schafarzikite-type ZnSb₂O₄, neutral Li interstitial, 28-atom cell, μ_i = μ_i(pure element)
functional: SevenNet-l3i5 (machine-learned potential)
ΔE_f: -0.15 eV

wurtzite AlN, neutral N vacancy, 48-atom supercell
functional: DFT-PBEsol
M_tot per cell: 1 μ_B
max. atomic spin moment m_s: 0.042 μ_B

InS (P6₃/mmc, hexagonal), nanosheet, 3-layer
functional: PBE+D3(BJ)
theoretical bandgap energy: 1.17 eV
experimental value: bulk InS (Pnnm): band gap = 1.9 eV (single crystal, 300 K, optical measurements)

HgZnSe2 (P3m1), (11-20) surface, 6.2 Å film
functional: hybrid DFT (HSE06)
ionisation energy: 6.27 eV